Simulation summary

When Pb5Sn3O12 in P1 is calculated with DD-r2SCANH+SOC, the calculated smallest direct gap is 2.117 eV. When SiSSe in Cmmm (pressurized to 8 GPa) is calculated with HSE06+D3(BJ), the calculated smallest direct gap is 2.157 eV. We ran DFT-HSE06 on AuRb4I3 in Cmmm (pressurized to 4 GPa) and found that its calculated smallest direct gap is 3.991 eV. When BeCaF4 in I4_1/a is calculated with DFT-HSE06, the calculated smallest direct gap is 10.49 eV. When enargite-type Cu3PS4 (-1% (010) biaxial strain) is calculated with MS0, the calculated smallest direct gap is 1.662 eV. When CsSiS3 in P-1 (uniaxial strain ∥ [100]: +1.5%, transverse dimensions constant) is calculated with GLLB-SC, the calculated smallest direct gap is 4.329 eV. We ran TPSSh on Mg3CdSe4 in Cmmm and found that its calculated smallest direct gap is 1.714 eV. When CsAsSTe in R3m is calculated with GAM, the calculated smallest direct gap is 1.245 eV. We ran DFT-HSE06 on fergusonite NbLuO4 and found that its calculated smallest direct gap is 5.321 eV. When Zn5MgS4Se2 in P3m1 (+2% (0001) biaxial strain) is calculated with DD-PBE0, the calculated smallest direct gap is 2.917 eV. When ordered In0.2Ga0.8P in R3m is calculated with DFT-r2SCAN, the calculated smallest direct gap is 1.525 eV. When YSc5O9 in P3m1 is calculated with evGW0@r2SCAN, the calculated smallest direct gap is 5.959 eV. When NbLaO4 in I4_1/a (uniaxial strain ∥ [001]: +3%, transverse dimensions constant) is calculated with HISS+SOC, the calculated smallest direct gap is 6.668 eV. As measured, unstrained NbLaO4 (monoclinic fergusonite, C2/c) has a band gap of 4.35 eV (powder, UV-vis diffuse reflectance). We ran DFT-HSE06 on ordered Mg0.25Cd0.75Se0.25Te0.75 in R3m (sheared by +3.6% between the [11-20] and [0001] axes) and found that its calculated smallest direct gap is 1.619 eV, its energy relative to the unstrained cell is 1.755 meV/atom and its shear stress is 0.472 GPa. We ran DFT-HSE06 on RbSbO2 in C2/c and found that its calculated smallest direct gap is 3.216 eV. When alpha-PbO2-type TiO2 (uniaxial strain ∥ [010]: +2.4%) is calculated with PBEsol+U, the calculated smallest direct gap is 2.626 eV. Experimentally, unstrained TiO2 (anatase, I41/amd) has a smallest direct gap of 3.5 eV. When ordered NaGaTe0.5Se1.5 in C2 is calculated with DFT-PBEsol, the calculated smallest direct gap is 1.676 eV. When ZnKP in P4/nmm is calculated with DFT (LDA), the calculated smallest direct gap is 0.190 eV. We ran WC on Na2Pt in Fm-3m and found that its calculated smallest direct gap is 0.642 eV. We ran SG4 on Pt3HfS8 in P-3m1 (-3% (0001) biaxial strain) and found that its calculated smallest direct gap is 1.094 eV. When BN in Fmm2 (at 0.5 GPa) is calculated with DFT (LDA), the calculated smallest direct gap is 4.415 eV. Experimentally, BN (hexagonal (h-BN), P63/mmc) has a smallest direct gap of 6.45 eV (film, doped, 300 K, photocurrent excitation spectroscopy). When HfTeH2 in R3m is calculated with DFT-r2SCAN, the calculated smallest direct gap is 1.037 eV. When RbHBrI in Pm is calculated with MS0, the calculated smallest direct gap is 4.484 eV. When NaNCO in R3m is calculated with DFT-HSE06, the calculated smallest direct gap is 6.115 eV.